First-principles data

2H-NbS₂ / r²SCAN, from the optical spectrum / plasma energy of the free electrons 3.04 eV
Mn2SnS4 (Cmmm) / r²SCAN+rVV10, averaged at 300 K / mean hole mass 0.66 mₑ
LaSBr (P21/c) / hybrid DFT (HSE06) / theoretical band gap 3.71 eV
SrPt2Al2 (I4/mmm) / DFT (r2SCAN) / density 8.91 g/cm³ / energy above competing phases -32 meV/atom / cohesive energy 5.14 eV/atom / states at Fermi level 0.41 per eV per atom
NbBeGe (P6₃/mmc) / DFT (r2SCAN) / formation energy -0.25 eV per atom
CsNb2CSe2 (P4/mmm) / r²SCAN+rVV10 / frequency of ⁹³Nb's highest NQR line 32.58 MHz
Li2ZrS3 (C2/c) / DFT (r2SCAN) / magnetic moment 0.00 μB per atom
CsCaH3 (P63/mmc) / DFT (r2SCAN) / density 2.43 g/cm³ / energy above competing phases 104 meV/atom / cohesive energy 2.37 eV/atom
KF₂ (I4/mmm) / r²SCAN+rVV10 / density 2.54 g/cm³ / energy above competing phases 31 meV/atom / cohesive energy 2.96 eV/atom
double perovskite Cs₂AgAsCl₆ / hybrid DFT (HSE06) / magnetic moment 0.00 μB per atom
CsSeCN (P4/nmm) / DD-RSH-CAM with spin-orbit coupling / theoretical band gap 6.27 eV
vacancy-ordered double perovskite Cs₂PtI₆ / r²SCAN+rVV10 / volume 40.4 Å³ per atom; vs experiment: volume = 38.59 Å³/atom (diffraction)
LaB₂C₂ (P4/mbm) / PBEsol, at 300 K with vibrations / volume at 300 K with vibrations by PBEsol 11.45 Å³ per atom; vs experiment: volume = 11.55 Å³/atom (diffraction)
Ir₃InPbS₂ (R3̄m) / DFT (PBE) / magnetic moment 0.00 μB per atom
Ti₂O₃(C₂O₄) (P1̄) / r²SCAN+D4 / lowest optical vibration 131 cm⁻¹ / highest vibration at Γ, with the longitudinal shift 1687 cm⁻¹ / total width of the hyperbolic ranges 856 cm⁻¹ / lowest polar vibration 131 cm⁻¹
PbHfO₃ (Ima2) / DFT (r2SCAN) / density-of-states mass of the electrons 0.40 mₑ / electron mass in the lightest direction 0.26 mₑ / electron mass in the heaviest direction 0.51 mₑ / electrons' distance to the next band at their edge 1.52 eV / density-of-states mass of the holes 0.89 mₑ / hole mass in the lightest direction 0.48 mₑ
LuCrC₂ (Pnma) / DFT (r2SCAN) / density 9.34 g/cm³ / energy above competing phases 85 meV/atom / cohesive energy 6.01 eV/atom / states at Fermi level 0.35 per eV per atom
K₃SbSe₃S (R3c) / DFT (r2SCAN) / magnetic moment 0.00 μB per atom
TlAgS (Pnma) / DFT (r2SCAN) / formation energy -0.29 eV per atom; vs experiment: formation enthalpy = -0.2519 eV/atom (298 K, EMF)
BaPo (Fm3̄m) / self-consistent phonons (a learned potential corrected by r²SCAN+rVV10, on DFT's structure as the potential relaxed it when warm) / vibrational free energy at 300 K by SCPH in a potential corrected to r2SCAN -88.9 meV per atom / volume at 300 K by SCPH in a potential corrected to r2SCAN 46.26 Å³ per atom / anharmonicity σ at 300 K by SCPH as relaxed by a learned potential corrected to r2SCAN+rVV10 0.24
RbBr2Cl (Pnma) / r²SCAN+rVV10 with independent particles and HSE06's gap, where absorption reaches 1 per μm (remark: by direct transitions alone, 0.06 eV above the indirect gap) / photon energy at which absorption reaches 1 per μm 3.51 eV
BiGaCl₆ (P1) / r²SCAN+rVV10 / volume 28.4 Å³ per atom
beta-CdC₂O₄ / r²SCAN+D4 / theoretical band gap 3.81 eV
Ba₂BN₂Cl (R3̄m) / r²SCAN+rVV10 / formation energy -1.72 eV per atom